First-principles data

Within HSE06@PBE, CaMgF₄ (space group P4/mmm, tetragonal) is found to have a calculated energy gap of 8.34 eV.

Within DFT-PBE, VPtNi (space group Pmmm, orthorhombic) is found to have a calculated energy gap of 0.00 eV.

The (11-20) surface of LiSbTe2 (space group P-3m1) (4.3 Å film) was studied in DFT-PBEsol, where its calculated energy gap equals 0.95 eV.

Within HSE06@PBE, a (010) slab of In₂GaAl₂As₅ (space group Cm, monoclinic) (d_slab = 8.3 Å) is found to have a calculated energy gap of 1.74 eV.

ScInGaAlS₆ (space group R3, rhombohedral) was studied in DFT-PBE, where its calculated energy gap equals 1.60 eV.

A (010) slab of HfSnO₄ (space group Cmmm, orthorhombic) (d_slab = 13.6 Å) was studied in DFT-PBEsol, where its calculated energy gap equals 1.78 eV.

Within SCAN, HfGeO₄ (space group P2/c, monoclinic) is found to have a calculated energy gap of 3.81 eV.

B1 LiH was studied in DFT-HSE06, where its calculated energy gap equals 4.06 eV.

The (110) surface of zinc-blende GaP (space group F-43m) (3.8 Å film) was studied in DFT-PBEsol, where its calculated energy gap equals 1.76 eV. Experimentally, bulk GaP (zinc blende, F-43m) has a band gap of 2.26 eV (indirect).

An isolated sheet of Bi₄SSe₅ (space group C2/m, monoclinic) (2L) was studied in DFT (LDA), where its calculated energy gap equals 0.40 eV.

A (010) slab of CoPt₂Al₂ (space group Imm2, orthorhombic) (d_slab = 7.4 Å) was studied in DFT-PBE, where its calculated energy gap equals 0.00 eV.

Within DFT-HSE06, the (001) surface of Si (space group Ia-3) (6.7 Å film, hydrogen-capped) is found to have a calculated energy gap of 1.33 eV. In the lab, bulk Si (Ia-3) shows a band gap of 0.03 eV (far-infrared transmission).